Crystal, Space group, Functional, Result, expt.
NiZn, Pmma, DFT (PBEsol), phonon-limited resistivity at 300 K 5.5 μΩ cm, -
CaBeAsI, No. 164, G0W0@r2SCAN (with r2SCAN's spin-orbit coupling added), calculated least direct gap by G0W0 with spin-orbit coupling 3.02 eV; calculated excess of the least direct gap over the band gap by G0W0 with spin-orbit coupling 0.76 eV, -
Ca(N3)2, C2/m, hybrid DFT (HSE06), calculated band gap 5.16 eV, -
RbGeCl3, P213, DFT (r2SCAN), "highest vibration at Γ, without the longitudinal shift 312 cm⁻¹; strongest Raman line between 120 and 400 cm⁻¹ 288 cm⁻¹; scattering efficiency of the strongest Raman line between 120 and 400 cm⁻¹ 261.7 10⁻⁹ per cm and steradian; scattering efficiency of all the Raman lines between 120 and 400 cm⁻¹, longitudinal ones aside 789.3 10⁻⁹ per cm and steradian; share of the strongest Raman line between 120 and 400 cm⁻¹ in the spectrum's area 26 %", -
PdZrCl6, No. 12, HSE06+D3, volume 25.1 Å³/atom, -
lambda-Ta2O5, -, hybrid DFT (HSE06), calculated least direct gap 3.75 eV, "Ta2O5 (Amm2): band gap 4.0 eV (powder, diffuse reflectance)"
ZrTaTe6, No. 11, r2SCAN+rVV10, energy of formation -0.57 eV/atom, -
Cu3Au-type MnZn3, -, "r2SCAN, for the best-conducting or the mean polarisation", energy of the lowest plasmon for the best-conducting or the mean polarisation 13.87 eV, -